1. ordered In0.5Ga0.5Te (I222, no. 23), -1.2% biaxial strain in the (001) plane: PBEsol V/N 27.8 Å3/atom
2. SrEuSeTe (R3m, no. 160), -1.5% uniaxial strain along [0001]: MACE-MPA-0 (machine-learned potential) V/N 32.9 Å3/atom
3. ZnPbSe2 (P3m1, no. 156): PET-OMat-S (machine-learned potential) min. optical phonon freq. at Γ (imag. as negative) 23.96 cm⁻¹
4. LuYO3 (P3m1, no. 156), +0.8% uniaxial strain along [0001]: HSE06@PBE computed band gap 6.19 eV
5. HfO2 (P4_2/nmc, no. 137): PBE mean clamped-ion dielectric constant 4.949, mean long-wavelength refractive index 2.224, optical birefringence (extraordinary minus ordinary) -0.084 [lab value: HfO2 (phase not stated): electronic permittivity = 4 (refractive index squared), refractive index = 1.95 (infrared)]
6. NaSr2LaTi4O12 (P-42m), +1.6% biaxial strain in the (001) plane, other dimensions held: HSE03 computed band gap 2.97 eV
7. ZrMgO3 (P4mm, no. 99): LDA (remark: doubtful: it relaxed to a cell whose proportions differ from the given one's by over 8%) directionally averaged hole effective mass (harmonic mean) 1.940 m_0
8. AlGaInN3 (P2_1, no. 4): PBEsol computed minimum direct band gap 1.671 eV
9. SnS2, 2D slab, +2% uniaxial strain along a shortest lattice vector: PBEsol (remark: without LO-TO splitting) maximum zone-center phonon frequency (no LO-TO splitting) 352 cm⁻¹
10. Ta2AlLuSe8 (Cm, no. 8): PBEsol directionally averaged hole effective mass (harmonic mean) 0.468 m_0
11. TiSnF8, sheet: HSEsol ionisation energy 12.49 eV
12. LiCsSO (P3m1, no. 156): PBEsol computed band gap 0.89 eV
13. TiSiC2 (P6_3mc, no. 186): LAK computed minimum direct band gap 1.634 eV
14. ordered Nb0.5Ta0.5Al2 (Imma, no. 74): MACE-MPA-0 (machine-learned potential) heat of formation -0.29 eV per atom
15. W3MoSe8 (Imm2), +1% biaxial strain in the (001) plane: PBE+D3(BJ) maximum first-shell W–neighbour separation r_max 2.542 Å, perpendicular strain ε_⊥ along the (001) normal -0.253 %
16. ordered PbS0.5Se0.5 (Amm2, no. 38): rVV10 electron effective mass 0.15 m_0
17. matlockite-type BaFCl: LDA electron effective mass 0.51 m_0
18. MnNa4F7 (I-4m2, no. 119): PBE+U a 7.258 Å, c 7.043 Å
19. AlFeLa2O6 (Fm-3m, no. 225): SevenNet-l3i5 (machine-learned potential) polycrystalline shear modulus in the Voigt-Reuss-Hill approximation 90.18 GPa, modulus of elasticity (Hill average) 209.5 GPa, elastic stiffness coefficient c11 200.5 GPa, elastic stiffness coefficient c12 54.39 GPa, elastic stiffness coefficient c44 103.8 GPa, Poisson's ratio ν_H in the Hill approximation 0.161
20. ZnPdMn2 (P4/mmm, no. 123), on the lattice of Mn2AuZn: PBE density of states within about 0.2 eV of the Fermi energy 0.595 states/eV per atom, Fermi-surface average of v_F 4.969 10⁵ m/s, spin polarization around the Fermi energy -37.23 %, maximum local spin moment 3.653 Bohr magnetons
21. Al5GaP3Sb3 (Cm, no. 8), +1% uniaxial strain along [010]: LDA a 21.11 Å, b-axis lattice constant 4.124 Å, c 7.079 Å, volumetric mass density 3.779 g/cc, average nearest-neighbour interatomic distance 2.434 Å, distance from phosphorus to the closest atom in its first coordination shell 2.355 Å
22. Al2Ga2GeO8 (C2/m, no. 12), at 1.5 GPa: PBEsol maximum first-shell Ge–neighbour separation r_max 1.943 Å, volume strain ε_V -0.927 %
23. KBr (Fm-3m, no. 225), on the lattice of KCl: r2SCAN average nearest-neighbour interatomic distance 3.145 Å, average distance from the Br site to its 6 nearest neighbors 3.145 Å
24. LaSi6 (Cmcm, no. 63): PET-OMat-S (machine-learned potential) compression modulus 82 GPa
25. TiZrBa2O6 (P4/mmm, no. 123): optB88-vdW (remark: doubtful) electron effective mass 0.69 m_0
26. VWCN (R3m), +1% uniaxial strain along [0001]: r2SCAN density of states within about 0.2 eV of the Fermi energy 0.417 states/eV per atom, Fermi-surface average of v_F 4.708 10⁵ m/s, E_strain 1.048 meV per atom, axial stress under uniaxial loading (tensile positive) 3.566 GPa
27. AlGaSe3 (C2/m, no. 12): PBEsol (remark: doubtful: the gap is so narrow that the bands may be inverted) electron effective mass 0.08 m_0
28. RhGe (P63/mmc): PET-OMat-S (machine-learned potential) heat of formation -0.48 eV per atom [lab value: RhGe (Pnma): formation enthalpy = -110 kJ/mol (by direct synthesis calorimetry)]
29. SnGeO2 (P4/nmm), +1.5% biaxial strain in the (001) plane: rev-vdW-DF2 V/N 16.4 Å3/atom
30. Ga3InTe2Se2 (P3m1, no. 156), -2.4% biaxial strain in the (0001) plane: PBE+D4 E_strain 9.585 meV per atom, average of the two in-plane principal stresses (tension taken as positive) -2.365 GPa
31. Fe2PtNi9 (Cmmm): PBEsol density of states within about 0.4 eV of the Fermi energy 1.092 states/eV per atom, spin polarization around the Fermi energy -50.56 %, maximum local spin moment 2.826 Bohr magnetons
32. Hf2BaO5 (C2/m, no. 12), on the lattice of BaTi2O5: PBEsol average nearest-neighbour interatomic distance 2.014 Å, average Hf-site bond length (first coordination sphere) 2.006 Å